Calculated properties

| formula | symmetry | theory | remark | result | experiment |
|---|---|---|---|---|---|
| Fe6Si6H | P3 | r2SCAN | - | largest atomic moment 1.79 μB; magnetisation 0.44 T; size of the spin polarisation at Fermi level 42 %; lead of parallel spins over the best other order 7 meV per magnetic atom | - |
| LaCu3FeHfTi2O12 | P-1 | r2SCAN+U | - | largest atomic moment 3.98 μB; magnetisation 0.11 T; lead of parallel spins over the best other order -22 meV per magnetic atom | - |
| Ti2VW | F-43m | r2SCAN | - | largest atomic moment 1.13 μB; magnetisation 0.44 T; size of the spin polarisation at Fermi level 4 %; lead of parallel spins over the best other order 39 meV per magnetic atom | - |
| orthorhombic YTa₂O₆ | Pmc2₁ | r2SCAN | the magnetic order is undecided | largest atomic moment 0.15 μB; magnetisation 0.00 T; size of the spin polarisation at Fermi level 0.00 %; lead of parallel spins over the best other order -1 meV per magnetic atom | - |
| monoclinic K₃Bi₃Ti₄V₂O₁₈ | P2 | r2SCAN | - | largest atomic moment 0.68 μB; magnetisation 0.00 T; lead of parallel spins over the best other order -3 meV per magnetic atom | - |
| MnAl2O4 | P4122 | r2SCAN+U | - | largest atomic moment 4.15 μB; magnetisation 0.00 T; lead of parallel spins over the best other order -66 meV per magnetic atom | MnAl2O4 (spinel, Fd-3m): ordered moment 3.3 μB (for Mn, neutron diffraction) |
| rhombohedral ThMn₃CoP₁₂ | R3̄ | r2SCAN | the magnetic order is undecided | largest atomic moment 2.02 μB; magnetisation 0.10 T; size of the spin polarisation at Fermi level 84 %; lead of parallel spins over the best other order 0.0 meV per magnetic atom | - |
| tetragonal BaLaFeO₄ | I4mm | r2SCAN+U | - | largest atomic moment 3.88 μB; magnetisation 0.00 T; lead of parallel spins over the best other order -209 meV per magnetic atom | - |
| orthorhombic EuPdIn₂ | Cmcm | r2SCAN | - | largest atomic moment 6.80 μB; magnetisation 0.88 T; size of the spin polarisation at Fermi level 43 %; lead of parallel spins over the best other order 6 meV per magnetic atom | - |
| orthorhombic CuNi₆O₁₂ | Imm2 | r2SCAN | - | largest atomic moment 0.69 μB; magnetisation 0.06 T; size of the spin polarisation at Fermi level 95 % | - |
| CuScO3 | Pnma | r2SCAN+U+rVV10 | - | largest atomic moment 0.90 μB; magnetisation 0.00 T; lead of parallel spins over the best other order -226 meV per magnetic atom | - |
| orthorhombic LiFePtO₄ | Imma | r2SCAN | - | largest atomic moment 3.94 μB; magnetisation 0.00 T; lead of parallel spins over the best other order -6 meV per magnetic atom | - |
| cubic LuYFe₄ | F4̄3m | r2SCAN | - | largest atomic moment 2.55 μB; magnetisation 0.90 T; size of the spin polarisation at Fermi level 80 %; lead of parallel spins over the best other order 83 meV per magnetic atom | - |
| cubic nickel germanate (Ni₂GeO₄) | Fd3̄m | r2SCAN+U | - | largest atomic moment 1.70 μB; magnetisation 0.00 T; lead of parallel spins over the best other order -3 meV per magnetic atom | ordered moment 2.2 μB (cubic, for Ni, 4.2 K) |
| trigonal CaScTe₂ | P3̄m1 | r2SCAN | - | largest atomic moment 0.53 μB; magnetisation 0.00 T; size of the spin polarisation at Fermi level 0.00 %; lead of parallel spins over the best other order -12.7 meV per magnetic atom | - |
| tetragonal TaVO₄ | I4₁md | r2SCAN+U | - | largest atomic moment 1.54 μB; magnetisation 0.00 T; lead of parallel spins over the best other order -17.8 meV per magnetic atom | - |
| cubic LaMn | Pm3̄m | r2SCAN | - | largest atomic moment 4.33 μB; magnetisation 0.82 T; size of the spin polarisation at Fermi level 16 %; lead of parallel spins over the best other order 21 meV per magnetic atom | - |
| monoclinic barium monoferrite (BaFe₂O₄) | P2₁ | r2SCAN+U | - | largest atomic moment 3.67 μB; magnetisation 0.00 T; lead of parallel spins over the best other order -306 meV per magnetic atom | BaFe2O4 (gamma, stuffed tridymite, orthorhombic Cmc2_1, Cmc21): ordered moment 3.74 μB (for Fe, 300 K, neutron powder diffraction) |
| tetragonal ZnMn₄Fe₃N₈ | P4̄m2 | r2SCAN | - | largest atomic moment 3.19 μB; magnetisation 0.00 T; size of the spin polarisation at Fermi level 98 % | - |
| hexagonal Sc₂ZrN₃ | P6₃/mmc | r2SCAN | - | largest atomic moment 0.22 μB; magnetisation 0.00 T; size of the spin polarisation at Fermi level 0.00 %; lead of parallel spins over the best other order -9 meV per magnetic atom | - |
| orthorhombic Bi₂NiO₆ | Pbcn | r2SCAN | - | largest atomic moment 1.63 μB; magnetisation 0.00 T; lead of parallel spins over the best other order -11 meV per magnetic atom | - |
| Ca4N2F | P4/mmm | r2SCAN | - | largest atomic moment 0.11 μB; magnetisation 0.09 T; size of the spin polarisation at Fermi level 77 % | - |
| Zn3FeB6O13 | Cm | r2SCAN+U | the magnetic order is undecided | largest atomic moment 3.35 μB; magnetisation 0.22 T; lead of parallel spins over the best other order 0.0 meV per magnetic atom | - |
| hexagonal Ba₂CuGa₃ | P6̄m2 | r2SCAN+rVV10 | the magnetic order is undecided | largest atomic moment 0.05 μB; magnetisation 0.02 T; size of the spin polarisation at Fermi level 14 % | - |